Calculated properties

formula  symmetry  case  functional  remark  result  experimental value
BaSiN2  I-42d  -  B3PW91  -  calculated band gap E_g 3.66 eV  BaSiN2 (Cmce): optical gap 4.1 eV (roughly, at an unstated temperature)
RbKAlF5  Pmmm  -  LDA  -  formation enthalpy -3.46 eV/atom  -
TaMoW6  Cmmm  -  GGA-PBEsol  -  ρ(300 K) 4.5 uOhm cm  -
BaS2 (barium disulfide)  I4/mcm  -  r²SCAN  -  formation enthalpy -1.66 eV/atom  -
La2AgC  R-3m  -  GGA-PBEsol  -  volume per atom 23.6 Å³ per atom  -
zinc-blende CdTe  F-43m  +1% uniaxial strain along [001]  GGA-PBEsol  -  volume per atom 34.3 Å³ per atom  unstrained CdTe (F-43m): volume 34.01 Å³/atom (diffraction)
K2ScF5  P4/mmm  -  SG4  doubtful  directionally averaged hole effective mass (harmonic mean) 4.616 m₀  -
Ca4AuCu  I422  +1% biaxial strain in the (001) plane  LDA  -  calculated band gap E_g 0.00 eV  -